ScHfCu4 (space group P4/mmm) | GGA-PBEsol | elastic modulus C33 212.5 GPa | elastic modulus C44 63.31 GPa | unscreened plasma energy averaged over polarisation directions 3.741 eV | Drude ħω_p (ab-plane component) 4.296 eV | ⟨ρλ⟩ (orientational average) 15.93 10⁻¹⁶ Ω m² | in-plane ρλ product 11.78 10⁻¹⁶ Ω m²
GaCa3N (space group #221) | GGA-PBEsol (remark: without LO-TO splitting) | maximum zone-center phonon frequency (no LO-TO splitting) 300 cm^-1
ramsdellite-type TiO2, +1.2% biaxial strain parallel to (100) | GGA-PBEsol | volume 11.4 Å³/atom; vs observed: unstrained TiO2 (Pnma): volume 11.43 Å³/atom (diffraction)
AlNiZnHf (space group #216) | GGA-PBEsol (remark: without LO-TO splitting) | maximum zone-center phonon frequency (no LO-TO splitting) 264 cm^-1